Simulation summary

## GaSc$_4$N$_5$ (I$\bar{4}$)
DFT-LDA results
computed electronic band gap: 2.53 eV

## TiSe (P$\bar{6}$m2), cell parameters taken from TiS
MS-PBEl results
computed electronic band gap: 0.00 eV

## Sr$_4$CoCuAg$_2$N$_2$ (I4/mmm)
HISS results
computed electronic band gap: 0.00 eV

## Cs$_3$Na$_3$H$_4$F$_2$ (Amm2)
HSE06 hybrid DFT results
computed electronic band gap: 2.75 eV

## Zr$_6$Ta$_3$IrRh$_2$ (Cmmm)
r2SCAN+D3(BJ) results
computed electronic band gap: 0.00 eV

## NaBaAgGeSe$_4$ (I$\bar{4}$)
r2SCAN+rVV10 results
computed electronic band gap: 1.37 eV

## Ti$_4$Pt$_4$In$_2$BiSb (I$\bar{4}$), uniaxially strained by +4.5% along [110], zero transverse strain
GGA-PBEsol results
computed electronic band gap: 0.58 eV

## monoclinic HfO$_2$, at p = 2 GPa
DD-RSH-CAM results
computed electronic band gap: 6.70 eV
lab value: HfO2 (P21/c) at ambient pressure: band gap 5.9 eV